Simulation summary

We ran PBEsol on InAl2P2As (space group I-4m2) (-4.5% equibiaxial strain in (110), other strain components zero) and found that its total energy per atom referenced to zero strain is 53.60 meV atom⁻¹ and its average of the two in-plane principal stresses (tension taken as positive) is -9.129 GPa. We ran r2SCAN on rocksalt TiC (+2% axial strain in the [111] direction) and found that its lattice constant a is 4.345 Å, its D_calc is 4.851 g/cm³, its average nearest-neighbour interatomic distance is 2.172 Å, its shortest C–neighbor distance in the first coordination shell is 2.172 Å, its longest center-to-vertex distance in the C coordination polyhedron is 2.172 Å and its average lateral strain is -0.415 %. As measured, unstrained TiC (NaCl (B1) type, Fm-3m) has a = 4.329 Å (stoichiometric composition). As measured, unstrained TiC (cubic, Fm-3m) has a density of 4.9 g/cm³. When Pd9AlIn2 (space group Immm) (biaxial ε∥ = +0.8%, (001) plane) is calculated with r²SCAN+SOC, the electronic density of states near the Fermi level (within about 0.4 eV) is 0.472 states/eV per atom. When AlGeP (space group P3m1) is calculated with r2SCAN (remark: without LO-TO splitting), the highest phonon wavenumber at q = 0 (without LO–TO splitting) is 440 cm⁻¹. We ran MACE-MPA-0 (machine-learned potential) on K3La3S3TeSe2 (space group Cm) and found that its ΔHf is -1.82 eV/atom. We ran r2SCAN on SnGe2Pb2 (space group Cm) and found that its D_calc is 6.996 g/cm³, its average nearest-neighbour interatomic distance is 2.660 Å, its lattice constant a is 14.88 Å, its unit cell dimension b is 4.400 Å, its lattice parameter c is 11.17 Å and its conventional-cell β is 118.3 degrees. We ran HSE06 on Pt3O8 (space group R-3) and found that its ΔHf is 0.09 eV/atom. When rock-salt NaBr (space group Fm-3m) (+1% uniaxial strain along [110]) is calculated with rSCAN, the calculated energy band gap is 4.79 eV. As measured, unstrained NaBr (NaCl structure, Fm-3m) has a band gap of 7.5 eV. We ran r²SCAN+D3(BJ) on K4ZnSb2 (space group R-3m) and found that its ΔHf is -0.55 eV/atom. When Ti3WIr2 (space group P4/mmm) is calculated with HISS, the electronic density of states near the Fermi level (within about 0.2 eV) is 0.524 states/eV per atom. When IrPtSi2 (space group Pmc2_1) is calculated with HSE06, the calculated energy band gap is 0.00 eV. When PtAl (space group P4/nmm) is calculated with LDA (remark: doubtful: it includes the strain energy of another functional's geometry), the ΔHf is -1.00 eV/atom. Experimentally, PtAl (P213) has a formation enthalpy of -199.9 kJ/mol (quoted from the de Boer and Pretorius compilations).